Tl2CdGeTe4 (space group I-42m), uniaxially strained by +1% along [001] by DFT (PBE) -> volume 34.2 Å3/atom; vs measured: unstrained Tl2CdGeTe4 (I-42m): volume 31.08 Å³/atom (175 K, diffraction)